fcc Ni by WC => atomic volume 10 Å³ per atom [expt.: volume 10.94 Å³/atom (diffraction)]
NaBiZr2O6 in P4mm by HSE06@PBE => calculated E_g^dir 4.434 eV
1T-TiSe2 by optB88-vdW => stiffness matrix element C13 15.21 GPa, stiffness matrix element C33 39.86 GPa, stiffness matrix element C44 14.38 GPa, VRH Poisson's ratio 0.229 [expt.: C33 39 GPa (trigonal, single crystal, inelastic neutron scattering), C44 14.3 GPa]
LiCu3O2 in R-3m by HSE06 => calculated E_g^dir 2.689 eV
RbTlO in P4/nmm by revPBE+D3(BJ) (remark: doubtful: it relaxed to a cell whose proportions differ from the given one's by over 8%) => orientationally averaged effective hole mass (harmonic average) 4.433 m_0, stiffness matrix element C11 12.43 GPa, stiffness matrix element C12 12.86 GPa, stiffness matrix element C13 0.69 GPa, stiffness matrix element C33 5.11 GPa
TiTaSiGe in Pmmm, -2% biaxial strain in the (010) plane by PBE => distance from Si to its farthest first-shell neighbor 3.031 Å, strain perpendicular to the (010) plane 1.368 %
HfFe2AlSb in P4mm by PBE => net magnetization 0.0 μB/atom
In2Ga3AlP6 in P3m1 by GFN1-xTB (tight binding) => stiffness matrix element C44 30.39 GPa, VRH Poisson's ratio 0.294, Vickers hardness predicted by an empirical model 5.103 GPa, isotropic aggregate V_P 5.477 km s⁻¹, transverse acoustic velocity v_T in polycrystalline form 2.958 km s⁻¹, Debye temperature from elastic constants 343.9 K
SnGe3S2Se2 in Pm, +2.4% uniaxial strain along [010], other dimensions held by PBEsol => orientationally averaged effective hole mass (harmonic average) 0.658 m_0
GeSi3O8 in C2, -2.4% biaxial strain in the (100) plane, other dimensions held by rigid-ion Morse (force field) => energy relative to the unstrained structure 1.585 meV per atom, average in-plane normal stress (+ tensile, − compressive) -0.796 GPa
RuMo5N6 in P-3m1 by PET-OMat-S (machine-learned potential) => ΔH_f -0.3 eV/atom
PtPdSe4 in P21/c, -2% biaxial strain in the (010) plane by PBEsol => atomic volume 21 Å³ per atom
KNa2SbI6 in P4/m by PBE (remark: doubtful: the gap is so narrow that the bands may be inverted) => electron effective mass m* 0.13 m_0
Pb2CuO2Br in R-3m by PBEsol => theoretical density 7.445 g/cm^3, avg. NN distance r_NN 2.243 Å, length of lattice vector a 3.903 Å, lattice parameter c 29.92 Å, average distance from the Pb site to its 3 nearest neighbors 2.407 Å
Nb3N2O3 in Cmc21 by MACE-MPA-0 (machine-learned potential) (remark: doubtful: it relaxed to a cell whose proportions differ from the given one's by over 8%) => softest optical mode frequency at q = 0 (negative if unstable) 40.85 1/cm
hcp Mg by rVV10 => atomic volume 22 Å³ per atom [expt.: volume 23.79 Å³/atom (diffraction)]
SnAs2S2Te2 in I-4m2 by LDA => density of states within about 0.2 eV of the Fermi energy 0.617 states/eV per atom
beta-Si3N4 by PBE0@PBE => calculated band gap E_g 6.5 eV [expt.: Si3N4 (amorphous): band gap 5.0 eV (stoichiometric)]
face-centered cubic Mo by PBEsol => atomic volume 16 Å³ per atom [expt.: Mo (Im-3m): volume 15.58 Å³/atom (diffraction)]
B1 NbC, -0.8% biaxial strain in the (001) plane by MEAM (force field) => atomic volume 12 Å³ per atom [expt.: unstrained NbC (Fm-3m): volume 11.16 Å³/atom (diffraction)]
SnSiO4 in P-6m2 by PBEsol (remark: without LO-TO splitting) => highest optical phonon frequency at Γ 1171 1/cm
BiTaSe4 in P-6m2, -1.5% biaxial strain in the (0001) plane by PBE+D3(BJ) => strain perpendicular to the (0001) plane 0.909 %
Sr4LaMn5O13 in Pm by PBE+U => length of lattice vector a 8.793 Å, unit-cell parameter b 3.882 Å, lattice parameter c 8.830 Å, conventional-cell β 90.20 °
Li2CdGe in Fm-3m by r2SCAN => atomic volume 16 Å³ per atom